In experiments on Nb (Im-3m), the volume is 17.98 Å³/atom (diffraction).
Q: What does GFN1-xTB (tight binding) give for bcc niobium?
A: The cell volume per atom is 19.1 Å³ per atom.